Calculated properties

crystal  symmetry  system  functional  remark  result  measured
Nb10Ge6B  P-31m  -  r2SCAN  -  ρ_calc 8.37 g/cm³; cohesive energy 6.13 eV atom⁻¹; total DOS at the Fermi energy 0.403 per eV per atom  -
1T-TaS2 (0001) surface  P-3m1  -  r2SCAN+rVV10  -  work function 5.20 eV  TaS2 (P-3m1): work function 5.2 eV
columbite MnNb2O6  -  -  r2SCAN+U  -  shear modulus 64 GPa; modulus of elasticity in tension 169 GPa  -
K2(ClO4)Cl  P4/nmm  -  r2SCAN  -  magnetic moment per atom 0.00 μB per atom  -
chalcopyrite CuAlS2  -  -  HSE06  -  magnetic moment per atom 0.00 μB per atom  -
PbMg7Zn16S24 (010) surface  Pm  -  r2SCAN  -  surface formation energy 0.43 J/m2  -
BaNiTeO6 (11-22) surface  P312  non-spin-polarized  r2SCAN  -  ionization potential 5.45 eV  -
Cu11Al9 (010) surface  P2/m  -  r2SCAN  on the CuAl side of (010), next to Al, at a higher saddle than the lowest, with the bond at 1.23 Å  E_TS(N2 dissociation, r²SCAN) 0.82 eV  -
CaIn  I4/mmm  -  r2SCAN  -  ρ_calc 4.55 g/cm³; ΔE vs. competing phases -45 meV/atom; cohesive energy 2.83 eV atom⁻¹; total DOS at the Fermi energy 0.39 per eV per atom  -
La5Te7  C2/m  -  r2SCAN+rVV10  -  shear modulus 20 GPa; modulus of elasticity in tension 53 GPa  -
ZrCoCu (211) surface  Imma  -  r2SCAN  -  work function 3.98 eV  -
Ti3NbAl2 (11-20) surface  P-3m1  -  r2SCAN  on (11−20), with the saddle 0.45 eV below the gas  E_a(NH3(g) dissociative adsorption, r2SCAN) 0.00 eV  -
CuGe2As3  Cc  (001) surface  RPBE  -  RPBE adsorption energy of H -0.42 eV; E_ads of CH3 (RPBE) 0.17 eV; relative adsorption energy E_ad(H) − E_ad(CH3) at the RPBE level -0.59 eV  -
Ti5GeSi2  Cmcm  -  r2SCAN  -  shear modulus 98 GPa; modulus of elasticity in tension 241 GPa  -
LiTaTeO6  R3  (11-23) surface  PBEsol  may be polar  surface formation energy 1.27 J/m2  -
Zn3SeS2  Cc  -  a calculation of effective masses (r2SCAN on HSE06's structure, without spin-orbit coupling)  -  electron DOS mass 0.17 m_e; density of states effective mass of holes m_dh 1.43 m_e; mean hole effective mass m_h* 0.77 m_e; minimum interband spacing to the next-higher band over near-edge electron states 1.10 eV; electron effective mass in the lightest direction 0.18 m_e; m*_e along the heaviest axis 0.18 m_e  -
BaZr(BO3)2  R-3c  -  HSE06  -  computed energy band gap 6.15 eV  -
calcium ferrite-type SrSc2O4  -  -  r2SCAN  -  volume per atom 12.5 Å3/atom  -
PdRh2Se4  C2/m  -  r2SCAN  -  ΔH_f -0.43 eV atom⁻¹  -
FeTaTe3  P21/m  -  r2SCAN+rVV10  -  ΔH_f -0.31 eV atom⁻¹  -
Rb3Mg2Br7 (001) surface  I4/mmm  -  r2SCAN+rVV10  -  surface formation energy 0.15 J/m2  -
α-Hg (11-20) surface  -  -  r2SCAN+rVV10  -  surface formation energy 0.55 J/m2  -
Mo4Ni2N  Fd-3m  -  r2SCAN  -  ρ_calc 9.77 g/cm³; ΔE vs. competing phases 28 meV/atom; cohesive energy 5.44 eV atom⁻¹; total DOS at the Fermi energy 0.62 per eV per atom  -
Ti2Sn3O10  Cmm2  -  HSE06  -  computed energy band gap 3.61 eV  -
Co3Os  Fm-3m  -  r2SCAN  -  volume per atom 12.2 Å3/atom  -
NiPdGe (001) surface  Pnma  non-spin-polarized  r2SCAN  -  work function 4.53 eV  -
NbPtGe  Pnma  -  r2SCAN  -  bulk modulus K 204 GPa  -
CuAuSn  F-43m  -  r2SCAN  -  computed energy band gap 0.00 eV  -
CuGeAsSe  Pca21  -  r2SCAN+rVV10  -  bulk modulus K 73 GPa  -
SrCo2As2  I4/mmm  -  r2SCAN  -  volume per atom 18.2 Å3/atom  -
Gd3BiO4Br4  Amm2  -  r2SCAN  the magnetic order is undecided  maximum local magnetic moment 6.86 Bohr magnetons; μ_0M_s 0.00 T; ferromagnetic stabilization energy relative to the lowest competing magnetic order -3 meV per magnetic atom  -
Rh36IrSn23  R3  -  PBEsol  the magnetic order is undecided  magnetic moment per atom 0.01 μB per atom  -